formula & symmetry & case & theory & remark & result & measured \\
\hline
LaCuS2 & R-3m & - & PET-MAD-S 1.6 (machine-learned potential) & - & formation enthalpy -1.55 eV/atom & - \\
stannite-type Cu$_{2}$ZnSiTe$_{4}$ & - & uniaxial strain ∥ [110]: +1.5% & GGA-PBEsol & without LO-TO splitting & ω$_{max}$(Γ) 341 1/cm & - \\
MgAgZn$_{2}$ & Cmmm & - & MACE-MPA-0 (machine-learned potential) & without LO-TO splitting & ω$_{max}$(Γ) 236 1/cm & - \\
BaCO$_{3}$ & R3m & biaxial ε$_{∥}$ = +1%, (0001) plane & HSE & - & atomic volume 15.3 Å³/atom & unstrained BaCO3 (Pnma): volume 15.22 Å³/atom (diffraction) \\
Rh$_{2}$CuSn & I4/mmm & - & r²SCAN & - & mass per unit volume 11.06 g/cm3; nearest-neighbor distance averaged over all atoms 2.665 Å; average distance from Sn to its 8 nearest neighbors 2.665 Å & - \\
PtCo2 & Cmcm & - & GGA-PBEsol & - & electronic density of states near the Fermi level (within about 0.2 eV) 1.034 states/eV per atom; spin polarization P close to the Fermi level -67.33 %; largest local magnetic moment (spin contribution) 1.784 μB & - \\
ordered Hf$_{0.75}$Zr$_{0.25}$O$_{2}$ & P1 & - & GGA-PBEsol & - & longitudinal wave velocity of the polycrystalline aggregate 6.233 km/s; polycrystalline transverse sound velocity 3.436 km/s; Debye temperature Θ$_{D}$ from the average sound velocity 511.4 K & - \\
CrCu$_{2}$Pd & P4/mmm & at the lattice parameters of CrPt$_{2}$Pd & HSE12 & - & electronic density of states near the Fermi level (within about 0.2 eV) 0.253 states/eV per atom; spin polarization P close to the Fermi level 27.52 %; largest local magnetic moment (spin contribution) 4.105 μB & - \\
ordered LaIn$_{0.5}$Ga$_{1.5}$Al$_{2}$ & Amm2 & uniaxial strain ∥ [001]: -0.8% & r²SCAN & - & distance from In to its farthest first-shell neighbor 2.753 Å; average lateral strain 0.293 % & - \\
ScGaAlN$_{3}$ & Imm2 & uniaxial strain ∥ [010]: +0.75% & HSE & - & calculated lowest direct bandgap 3.378 eV & - \\
Sc3YAlN5 & I4mm & - & r²SCAN & - & CBM effective mass 0.24 m_0 & - \\
Co2HfSi2 & I4/mmm & at 6 GPa & GGA-PBEsol & - & bulk modulus K 233 GPa & - \\
rhombohedral S & R$\bar{3}$ & at p = 2 GPa & HSE06+D3 & - & lattice parameter a 10.50 Å; cell parameter along the c axis 4.087 Å; mass per unit volume 2.456 g/cm3; nearest-neighbor distance averaged over all atoms 2.040 Å; min. S–1NN distance 2.040 Å; distance from S to its farthest first-shell neighbor 2.040 Å & S (epsilon rhombohedral (S6 rings), R-3) at ambient pressure: density 2.14 g/cm³; S (rhombohedral, S6 rings, R-3) at ambient pressure: a = 10.818, c = 4.28 Å (298 K, X-ray diffraction) \\
Cs2LiAlCl6 & Fm-3m & +0.75% biaxial strain in the (111) plane & HSE & - & calculated lowest direct bandgap 5.310 eV; strain energy 0.461 meV per atom; half-trace of the in-plane stress tensor (compression negative) 0.368 GPa & - \\
ordered CdS$_{0.25}$Te$_{0.75}$ & Amm2 & - & r²SCAN & - & lowest zone-center optical phonon frequency (negative if imaginary) 27.71 1/cm & - \\
Cu2CoGeSe4 & I-42m & - & GGA-PBEsol & - & atomic volume 20.5 Å³/atom & - \\
Sc$_{2}$ZnGa & P4/mmm & - & r²SCAN & - & formation enthalpy -0.57 eV/atom & - \\
KBiO$_{2}$ & C2/c & biaxial ε$_{∥}$ = +1%, (010) plane & GGA-PBEsol & - & atomic volume 18.9 Å³/atom & unstrained KBiO2 (C2/c): volume 18.92 Å³/atom (diffraction) \\
NbNiGe & P$\bar{6}$2m & - & GGA-PBEsol & - & formation enthalpy -0.51 eV/atom & - \\
CaLi$_{2}$AlS$_{4}$ & I$\bar{4}$2m & - & GGA-PBEsol & - & lowest zone-center optical phonon frequency (negative if imaginary) 123.8 1/cm & - \\
Sc$_{3}$Ru$_{2}$Al & P4/mmm & - & GGA-PBEsol & - & elastic constant C$_{33}$ 157.2 GPa; elastic constant C$_{44}$ 60.67 GPa; direction-averaged Drude plasma frequency 5.157 eV; ħω_p,ab 5.471 eV; c-axis unscreened plasma energy 4.461 eV; ρ × λ (directional average) 11.23 10⁻¹⁶ Ω m² & - \\
V$_{6}$WGe & Pm$\bar{3}$ & - & HSE12 & - & electronic density of states near the Fermi level (within about 0.2 eV) 0.420 states/eV per atom & - \\
InBi$_{2}$O$_{4}$Br & P4/mmm & - & LDA & - & formation enthalpy -1.62 eV/atom & - \\
InScO$_{3}$ & P6$_{3}$/mmc & at the lattice parameters of InGaO$_{3}$ & HSE & - & calculated lowest direct bandgap 4.673 eV & - \\
InTaO$_{4}$ & C2/m & uniaxial strain ∥ [010]: -0.75% & RS-DDH & - & calculated energy gap 5.98 eV & - \\
zinc blende ZnS & - & +1.6% biaxial (110) strain at constant perpendicular cell length & Stillinger-Weber (force field) & - & strain energy 4.903 meV per atom; half-trace of the in-plane stress tensor (compression negative) 2.368 GPa & - \\
ZnHgPb2O6 & R3 & - & MACE-MPA-0 (machine-learned potential) & - & G$_{VRH}$ 44.63 GPa; Hill-averaged Young's modulus 119.1 GPa; ω$_{max}$(Γ) of the simulation cell 568.9 1/cm; mixing energy relative to ZnPbO$_{3}$ and HgPbO$_{3}$ in the R3c structure 8.075 meV per atom; Poisson's ratio (Voigt–Reuss–Hill average) 0.335; longitudinal wave velocity of the polycrystalline aggregate 4.388 km/s & - \\
CaAlF$_{6}$ & Fm$\bar{3}$m & - & GGA-PBEsol & - & Poisson's ratio (Voigt–Reuss–Hill average) 0.350 & - \\
ZnGe2O5 & C2/c & - & SevenNet-0 (machine-learned potential) & - & formation enthalpy -1.60 eV/atom & - \\
Ag$_{3}$Cu & I4/mmm & at the lattice parameters of Pd$_{3}$Cu & HSE & - & calculated energy gap 0.00 eV & - \\
NbV$_{3}$C$_{4}$ & Pmm2 & - & r²SCAN & - & atomic volume 12.0 Å³/atom & - \\
Cd6Te5Se & Cm & - & bond-order (force field) & - & bulk modulus K 39 GPa & - \\